B1 calcium sulfide
functional: HSE03
calculated band gap: 3.13 eV
observed: band gap 4.41 eV

monoclinic S1 Se1 W1 (Cm, monoclinic)
functional: r2SCAN+D3(BJ)
calculated band gap: 1.00 eV
observed: S1 Se1 W1 (P3m1): optical gap 1.9 eV (film, 1 layer, 0 K, photoluminescence)

In2AlP2As (P3m1), (11-20) surface, 6.2 Å film
functional: HSE06@PBE
calculated band gap: 1.32 eV

cubic In1 Li1 O6 W2 (Fm-3m, cubic)
functional: LDA
calculated band gap: 0.00 eV

wurtzite GaN (P63mc)
functional: PBE0@PBE
calculated band gap: 3.86 eV
observed: band gap 3.39 eV (300 K)

rock salt titanium nitride(001), 17.0 Å thick film
functional: AM05
calculated band gap: 0.00 eV
observed: bulk TiN (rock-salt (B1), Fm-3m): band gap 0 eV (a metal, no gap)

tetragonal Co1 Ga2 Ru1 (P4/mmm, tetragonal)
functional: PBEsol
calculated band gap: 0.00 eV

trigonal B1 Ga1 P2(11-20) (P3m1, trigonal), 5.3 Å thick film
functional: PBE
remark: doubtful: the gap is so narrow that the bands may be crossed or inverted
calculated band gap: 0.11 eV

monoclinic Ge1 Ni1 Pt1 Si1(100) (P21, monoclinic), 9.7 Å thick film
functional: r2SCAN
calculated band gap: 0.00 eV

monoclinic Ge1 S1 Se5 Sn2 (Cm, monoclinic)
functional: r2SCAN+D3(BJ)
calculated band gap: 0.63 eV

trigonal Al5 As6 Ga1(10-10) (P31m, trigonal), 18.2 Å thick film
functional: HSE06@PBE
calculated band gap: 1.93 eV

hexagonal Rh3 W1(0001) (P63/mmc, hexagonal), 8.7 Å thick film
functional: BLYP
calculated band gap: 0.00 eV

HfZrSe4 (C2/m), sheet, 2 layers
functional: HSE06@PBE
calculated band gap: 1.10 eV

stishovite (silica), (110) facet, 15.0 Å thick film
functional: HSE06@PBE
calculated band gap: 5.84 eV
observed: bulk SiO2 (P42/mnm): optical gap 8.75 eV (single crystal, 290 K, optical absorption threshold)

orthorhombic K2 Pt1 S2(010) (Immm, orthorhombic), 13.7 Å thick film
functional: LDA
calculated band gap: 0.55 eV

rhombohedral ordered Cd0.5Zn0.5Se (R3m, rhombohedral)
functional: HSE06@PBE
calculated band gap: 1.60 eV
observed: Cd0.5Zn0.5Se (alloy, F-43m): band gap 2.1 eV (experimental value quoted from Adachi's 2009 compilation)